Calculated properties

* GaN: DFT-PBEsol mean atomic volume 11.4 Å3/atom; vs observed: volume = 11.52 Å³/atom (diffraction)
* ordered W$_{0.75}$Mo$_{0.25}$ (No. 71), (010) face, 4.5 Å film: DFT-PBE work function 4.53 eV
* libethenite HCu$_{2}$PO$_{5}$: DFT (LDA) (remark: doubtful: it includes the strain energy of another functional's geometry) ΔE$_{f}$ -1.47 eV per atom; vs observed: formation enthalpy = -1384 kJ/mol (powder, 298.15 K, acid-solution calorimetry in 5 N HCl)
* W, (001) film, about 8 Å thick, with Mo for the outermost W: RPBE theoretical bandgap 0.00 eV
* gamma-AlLiO$_{2}$, (001) face, 6.3 Å film: HSE06@PBE theoretical bandgap 5.48 eV
* WGeSi (No. 12): PET-MAD-S 1.6 (machine-learned potential) mean atomic volume 14.2 Å3/atom
* hexagonal CdS: DFT-PBE cell length a 4.200 angstrom, c 6.836 angstrom, ρ 4.594 g/cm^3, mean nearest-neighbor separation 2.568 angstrom, minimum interatomic distance 2.568 angstrom; vs observed: a = 4.14, c = 6.71 Å (wurtzite, 300 K), density = 4.8 g/cm³ (Ag-activated scintillator)
* PdTa$_{2}$Se$_{6}$ (No. 12), two-dimensional crystal, 2 layers: PBE+D3(BJ) cleaving energy 0.55 J/m^2
* tetragonal TiBaO$_{3}$, neutral O$_\text{i}$ defect, 30-atom cell: DFT-PBEsol largest displacement magnitude among host-lattice atoms 0.744 angstrom
* MoWNbSi$_{6}$ (No. 42), neutral V$_\text{Si}$ defect (next to 1 Mo, 1 Nb, 5 Si and 3 W), 27-atom cell, from the pure elements: rev-vdW-DF2 (remark: doubtful: it includes the strain energy of another functional's geometry) formation enthalpy 2.85 eV
* Al2Cu, (110) film, about 8 Å thick: DFT-PBE (remark: doubtful) DOS near E$_{F}$ (about ±0.2 eV) 0.538 states/eV per atom
* FePt2Ni (P4/mmm), (110) surface, 7.7 Å film: DFT (LDA) DOS near E$_{F}$ (about ±0.2 eV) 1.401 states/eV per atom, spin polarization around the Fermi energy -50.60 %, maximum site-projected spin moment 3.186 μ_B
* AlMn$_{2}$B$_{2}$ MAB phase (No. 65), (100) face, 8.6 Å film: DFT-PBEsol surface energy γ 3.55 J/m^2
* brucite H$_{2}$MgO$_{2}$: r2SCAN+rVV10 mean atomic volume 7.8 Å3/atom; vs observed: volume = 8.20 Å³/atom (diffraction)
* ordered K$_{0.5}$Rb$_{0.5}$Au (No. 225), (110) face, 14.5 Å film: DFT-PBE electron affinity χ 2.94 eV
* B$_{3}$C$_{6}$PN$_{2}$ (No. 1): DFT-r2SCAN m$_{e}$* 0.43 m0
* YScAl2O6 (R32): RPBE directionally averaged hole effective mass (harmonic mean) 0.951 m0
* Zn$_{2}$MgO$_{3}$ (No. 44), neutral V$_\text{O}$ defect (site 1 of 3), under +1% of biaxial strain in the (100) plane ({110} on the underlying cubic axes), 30-atom cell: HSE06@PBE theoretical widest DOS gap near the Fermi level E$_{F}$ 3.289 eV, theoretical HOMO-LUMO energy gap ΔE$_{HL}$ 3.289 eV; vs observed: Zn2MgO3 (alloy, P63mc): band gap = 3.99 eV (film, optical transmission)
* SnPbSe2 (P4/mmm): PBE0 (remark: doubtful: it includes the strain energy of another functional's geometry) enthalpy of mixing ΔH$_{mix}$ from the Fm-3m end members PbSe and SnSe 36.89 meV per atom
* NbZr$_{2}$N$_{3}$ (No. 164), C$_\text{N}$ defect (next to 6 Zr), 1 in 12: MACE-MPA-0 (machine-learned potential) energy of substitution 1.28 eV
* ReW$_{6}$ (No. 12): DFT-PBEsol DOS near E$_{F}$ (about ±0.4 eV) 0.625 states/eV per atom, isotropic shear modulus μ (Hill approximation) 153.9 GPa, polycrystalline Young's modulus (Hill) 399.9 GPa, Poisson's ratio from the Hill-averaged bulk and shear moduli 0.299
* ordered GaSe$_{0.5}$S$_{0.5}$ (No. 156), Cd$_\text{Ga}$ defect (site 4 of 4), 1 in 16: PBE+D4 (remark: doubtful) total magnetization of the cell 0.029 μ_B, maximum site-projected spin moment 0.003 μ_B
* GeS (R3m): optB86b-vdW theoretical widest DOS gap near the Fermi level E$_{F}$ 0.243 eV, theoretical HOMO-LUMO energy gap ΔE$_{HL}$ 0.243 eV; vs observed: GeS (orthorhombic layered alpha-GeS, Pnma): band gap = 1.69 eV (0 K, optical absorption)
* Bi3SbTe6, neutral Sb-on-Te antisite (site 1 of 6) in a sheet, 20-atom cell: DFT-PBEsol (remark: doubtful) total magnetization of the cell 0.194 μ_B, maximum site-projected spin moment 0.030 μ_B
* AlBN$_{2}$ (No. 115): PET-OMat-S (machine-learned potential) (remark: doubtful: the cell and its end members may not have kept one structure) enthalpy of mixing ΔH$_{mix}$ from the F-43m end members BN and AlN 342.0 meV per atom
* Ta$_{2}$HfSi$_{6}$ (No. 21), (001) face, 13.3 Å film: DFT-r2SCAN DOS near E$_{F}$ (about ±0.2 eV) 0.452 states/eV per atom
* TiO2 (C2), Cl substituting for O (site 3 of 5), 1 in 16: LDA+U theoretical widest DOS gap near the Fermi level E$_{F}$ 3.090 eV, theoretical HOMO-LUMO energy gap ΔE$_{HL}$ 0.495 eV; vs observed: undoped TiO2 (phase not stated): band gap = 3.2 eV (pure)
* TaZr$_{2}$C$_{3}$ (No. 164): DFT (LDA) DOS near E$_{F}$ (about ±0.2 eV) 0.261 states/eV per atom
* R8 Si, As$_\text{Si}$ defect (site 1 of 2), 1 in 32: PET-OMat-S (machine-learned potential) energy of substitution 0.12 eV
* ordered In$_{0.5}$Ga$_{0.5}$P$_{0.5}$Sb$_{0.5}$ (No. 160): PET-OMat-S (machine-learned potential) ΔE$_{f}$ -0.08 eV per atom
* ordered Zr$_{0.5}$Ti$_{0.5}$O$_{2}$ (No. 119), Sb$_\text{Ti}$ defect, 1 in 5: DFT-PBEsol total magnetization of the cell 1 μ_B, maximum site-projected spin moment 0.196 μ_B
* ordered Ge$_{0.4}$Si$_{0.6}$ (No. 2), As$_\text{Ge}$ defect (next to 2 Ge and 2 Si), 1 in 16: DFT-r2SCAN theoretical HOMO-LUMO energy gap ΔE$_{HL}$ 0.000 eV